Simulation summary

Q: What does DFT (PBEsol) give for alpha-Ga4GeO8?
A: The lattice constant a is 12.24 Å, the lattice constant b is 3.016 Å, the lattice constant c is 9.413 Å, the density is 5.595 g/cm³, the mean distance to the nearest neighbour is 1.856 Å and the β of the conventional cell is 125.0 °.
When Ga4GeO8 (C2/m) is measured, a = 12.169, b = 3.005, c = 9.414 Å (diffraction, on the paper's own axes).

Task: estimate the DFT (PBEsol) result for a sheet of GeBi2Te4 (+0.5% biaxial strain in its plane) (remark: without LO-TO splitting).
Answer: highest zone-center phonon 179 cm-1

Q: What does DFT (PBE) give for ordered Mg0.5Zn0.5Se in #166?
A: The volume is 20.2 Å³/atom.

Task: estimate the DFT (PBEsol) result for rock-salt sodium bromide (-3.6% biaxial strain in the (001) plane, other dimensions held).
Answer: hole mass (harmonic mean over directions) 0.886 m_e and mean in-plane stress, positive in tension -2.579 GPa

Q: What does DFT (PBE) give for ordered W0.5Mo0.5O3 in #85 (remark: doubtful)?
A: The hole mass (harmonic mean over directions) is 3.155 m_e.

Task: estimate the DFT-LDA result for KF (potassium fluoride) in #225 (+0.8% biaxial strain in the (001) plane).
Answer: energy relative to the unstrained cell 0.332 meV/atom and mean in-plane stress, positive in tension 0.810 GPa

Q: What does DFT (PBE) give for HgSiSb2 in R3m?
A: The density of states within about 0.2 eV of the Fermi level is 0.350 states/eV per atom and the mean Fermi velocity is 4.332 10⁵ m/s.

Q: What does BLYP give for Pb2TiSnO6 in Fm-3m (+2% uniaxial strain along [110])?
A: The computed band gap is 2.08 eV.

Task: estimate the DFT (PBE) result for 6H-silicon carbide in #186.
Answer: density 3.172 g/cm³, mean distance to the nearest neighbour 1.895 Å, lattice constant a 3.095 Å, lattice constant c 15.19 Å and shortest distance from Si to another atom 1.894 Å
Experimentally, it has a density of 3.21 g/cm³ (6H, calculated from cell, X-ray) and a = 3.073, c = 15.08 Å (α, hexagonal).

Task: estimate the DFT (PBEsol) result for FePt2Ni3 in #123 (-2% biaxial strain in the (001) plane).
Answer: volume 12.1 Å³/atom

Q: What does DFT (PBE) give for ZrSi2N4 in #122?
A: The lowest optical phonon at the zone centre (negative if imaginary) is 113.2 cm⁻¹, the mean electronic relative permittivity is 6.827, the long-wavelength refractive index (mean over directions) is 2.613 and the birefringence (extraordinary less ordinary index) is -0.143.

Q: What does MACE-MPA-0+D3(BJ) (machine-learned potential) give for zinc-blende InSb in F-43m?
A: The volume is 34.8 Å³/atom.
In experiments on it, the volume is 34.12 Å³/atom (diffraction).

Task: estimate the DFT (PBEsol) result for Sr2TiPbO6 in #123 (at 2.5 GPa).
Answer: change in volume -1.544 %

Task: estimate the DFT (PBE) result for delta-molybdenum mononitride in #186 (+3% uniaxial strain along [0001]).
Answer: density of states within about 0.4 eV of the Fermi level 0.449 states/eV per atom

Task: estimate the PET-MAD-S 1.6 (machine-learned potential) result for fluorite-type cobalt disilicide.
Answer: volume 12.5 Å³/atom
In the lab, CoSi2 (Fm-3m) shows a volume of 12.87 Å³/atom (diffraction).

Task: estimate the DFT (PBEsol) result for MnCo in #123 (-3% biaxial strain in the (110) plane).
Answer: magnetic moment 0.40 μB/atom